DFT results

crystal, symmetry, system, functional, volume [Å³/atom], expt.
rhombohedral ordered CdSe0.2Te0.8, "R3m, #160", -1% isotropic strain within the (0001) plane, Stillinger-Weber (force field), 32.2, -
monoclinic Ru2Rh, "C2/c, #15", -, r2SCAN+rVV10, 13.4, -
tetragonal BeCdZn2Te4, "P-4m2, #115", -, DFT-r2SCAN, 28.6, -
trigonal AuSnSb, "P3m1, #156", -, DFT-PBEsol, 24.4, -
cubic Cu2Ag, "Fd-3m, #227", -, DFT-PBEsol, 13.3, -
LaLuNb2O8, Cm, -, r2SCAN+rVV10, 13.2, -
hexagonal Ni2GeSb, "P-6m2, #187", -, DFT-HSE06, 15.3, -
rhombohedral NaSc2NbO6, "R3, #146", -, DFT-PBEsol, 12.0, -
epsilon-hafnium dihydride, "I4/mmm, #139", -, DFT-r2SCAN, 8.6, volume = 8.77 Å³/atom (diffraction)
hexagonal yttrium oxide, "P-3m1, #164", +2.25% strain applied along the [1-100] axis, BEEF-vdW, 14.0, unstrained Y2O3 (Ia-3): volume = 14.89 Å³/atom (diffraction)
trigonal SrRu2O6, "P-31m, #162", -4.5% isotropic strain within the (0001) plane, DFT-HSE06, 13.2, -
orthorhombic ordered In0.5Al0.5P0.5Sb0.5, "Pmm2, #25", -, SCAN+rVV10, 26.7, -
tetragonal Au2GaBS4, "I-4, #82", -, PET-OMat-S (machine-learned potential), 18.9, -
orthorhombic YRuCu, "Imma, #74", -, DFT-HSE06, 17.1, -
rhombohedral ordered Mg0.5Zn0.5PtO3, "R3, #146", -, optB86b-vdW, 10.7, -
orthorhombic TiGeSi2O8, "Immm, #71", -0.8% isotropic strain within the (001) plane, DFT-PBEsol, 8.7, -
orthorhombic K2O (potassium oxide), "Pnma, #62", -, DFT (LDA), 18.1, K2O (Fm-3m): volume = 22.22 Å³/atom (diffraction)
rhombohedral RbBrF6 (rubidium hexafluorobromate), "R-3m, #166", +3% isotropic strain within the (10-10) plane, PET-OMat-S (machine-learned potential), 18.6, -
monoclinic ordered Zr0.5Ti0.5Te2, "P2/m, #10", -3% strain applied along the [001] axis, optB88-vdW, 28.7, -
tetragonal Rb2TeBr4, "I4/mmm, #139", -, optB88-vdW, 37.9, -
tetragonal NaCdPO4 (sodium cadmium phosphate), "I-4, #82", -, DFT (LDA), 14.8, NaCdPO4 (Pna21): volume = 12.71 Å³/atom (diffraction)
monoclinic ordered SrPtSi1.5Ge1.5, "C2, #5", -, r2SCAN+SOC, 19.5, -
tetragonal ZnAgCu, "I4mm, #107", -, DFT-r2SCAN, 14.1, -
Sn4Si3C, P3m1, +0.75% biaxial strain in the (0001) plane, MACE-MPA-0 (machine-learned potential), 25.0, -